Calculated properties

1. Hf3ZrS4Se4 (#156), ultrathin sheet, 1 ML: HSE06@PBE calculated smallest valence-to-conduction band gap at the same k-point 1.539 eV
2. cubic BN: LDA calculated smallest valence-to-conduction band gap at the same k-point 8.646 eV; vs experiment: BN (hexagonal (h-BN), P63/mmc): smallest direct gap 6.4 eV (film, 300 K, photocurrent spectroscopy)
3. Al5P3N2 (11-20) surface (#160), 7.2-Å-thick slab: HSE06 calculated smallest valence-to-conduction band gap at the same k-point 2.455 eV
4. Ga3As2Sb (11-20) surface (#156), 6.2-Å-thick slab: PBEsol (remark: doubtful: the gap is so narrow that the bands may be crossed or inverted) calculated smallest valence-to-conduction band gap at the same k-point 0.371 eV
5. cubic ZnS (110) surface, 13.3-Å-thick slab: RPBE calculated smallest valence-to-conduction band gap at the same k-point 2.496 eV; vs experiment: bulk ZnS (zincblende, F-43m): band gap 3.7 eV (300 K)
6. PdPtCl4 (Pc): HSE06@PBE calculated smallest valence-to-conduction band gap at the same k-point 2.349 eV
7. CaI2 (Pnnm): MS2 calculated smallest valence-to-conduction band gap at the same k-point 4.031 eV
8. ordered ZnS0.5Se0.5 (11-20) surface (#160), 7.9-Å-thick slab: HSE06@PBE calculated smallest valence-to-conduction band gap at the same k-point 3.119 eV
9. GaAl2As3 (010) surface (#44), 12.2-Å-thick slab: HSE06@PBE calculated smallest valence-to-conduction band gap at the same k-point 2.273 eV
10. Sn2SbCl (11-20) surface (#166), 9.0-Å-thick slab: HSE06 (remark: doubtful: the step to a band edge, which was taken from another method's bands, may not hold here) calculated smallest valence-to-conduction band gap at the same k-point 0.573 eV
11. InGaS3 (#161): PBE0@PBE calculated smallest valence-to-conduction band gap at the same k-point 2.131 eV; vs experiment: InGaS3 (P61): band gap 2.73 eV (imaging spectroscopic ellipsometry)
12. WSSe (#160), ultrathin sheet, 2-layer: LDA calculated smallest valence-to-conduction band gap at the same k-point 1.218 eV; vs experiment: WSSe (alloy, P63/mmc): optical gap 1.77 eV (1 layer, micro-photoluminescence peak)
13. Si3C2Ge (C2221), (110) surface, 9.1 Å film: GLLB-SC calculated smallest valence-to-conduction band gap at the same k-point 1.320 eV
14. Sb2SeTe2 (#160): HSEsol calculated smallest valence-to-conduction band gap at the same k-point 0.289 eV; vs experiment: Sb2SeTe2 (alloy, R-3m): band gap 0.38 eV (4.2 K, infrared transmission)
15. ordered Cd0.5Zn0.5O (11-20) surface (#156), 10.1-Å-thick slab: r2SCAN calculated smallest valence-to-conduction band gap at the same k-point 0.988 eV
16. LiCaP (P-62m): HSE06@PBE calculated smallest valence-to-conduction band gap at the same k-point 2.321 eV
17. pyrite-type SnO2 (#205): LDA calculated smallest valence-to-conduction band gap at the same k-point 1.006 eV; vs experiment: SnO2 (rutile, P42/mnm): band gap 3.7 eV
18. Pb3CdTe4 (11-20) surface (#166), 9.0-Å-thick slab: PBEsol calculated smallest valence-to-conduction band gap at the same k-point 0.920 eV
19. HfSiC2 (#156): HSE06@PBE calculated smallest valence-to-conduction band gap at the same k-point 2.026 eV
20. TaNbO5 (#11): HSE06@PBE calculated smallest valence-to-conduction band gap at the same k-point 4.691 eV
21. HgCd2S2Se (11-20) surface (#156), 6.3-Å-thick slab: HSEsol calculated smallest valence-to-conduction band gap at the same k-point 2.226 eV
22. wurtzite AlAs (11-20) surface, 12.0-Å-thick slab: PBE0@PBE calculated smallest valence-to-conduction band gap at the same k-point 2.918 eV; vs experiment: bulk AlAs (zincblende, F-43m): smallest direct gap 3.02 eV (300 K, earlier measurement quoted from literature)
23. LiNO2 (110) surface (#44), 13.9-Å-thick slab: revTPSS calculated smallest valence-to-conduction band gap at the same k-point 2.349 eV
24. ZrNCl (#166), ultrathin sheet, 1 ML: rev-vdW-DF2 calculated smallest valence-to-conduction band gap at the same k-point 2.135 eV; vs experiment: bulk ZrNCl (R-3m): smallest direct gap 3.4 eV (at an unstated temperature, by optical absorption)
25. KCl, (110) film, about 8 Å thick, with Rb for the outermost K: PBEsol calculated smallest valence-to-conduction band gap at the same k-point 4.137 eV
26. litharge (PbO): PBEsol calculated smallest valence-to-conduction band gap at the same k-point 2.145 eV; vs experiment: smallest direct gap 2.84 eV (300 K, optical absorption)
27. ordered In0.5Ga0.5S (#160), ultrathin sheet, 4-layer: LDA calculated smallest valence-to-conduction band gap at the same k-point 0.915 eV
28. R8 Si (11-20) surface, slab thickness 16.4 Å, H-passivated: r2SCAN calculated smallest valence-to-conduction band gap at the same k-point 0.485 eV; vs experiment: bulk Si (phase not stated): smallest direct gap 3.4 eV (4.2 K, at Γ point)
29. HfZrS4 (P2/m): PBE+D3(BJ) calculated smallest valence-to-conduction band gap at the same k-point 0.901 eV
30. TlBiSeTe (11-20) surface (#160), 8.7-Å-thick slab: optB88-vdW calculated smallest valence-to-conduction band gap at the same k-point 1.147 eV
31. InGa2As3 (010) surface (#44), 18.7-Å-thick slab: HSE03 calculated smallest valence-to-conduction band gap at the same k-point 1.133 eV
32. CdAl2SnSb4 (Cm), (010) surface, 9.0 Å film: vdW-DF calculated smallest valence-to-conduction band gap at the same k-point 0.616 eV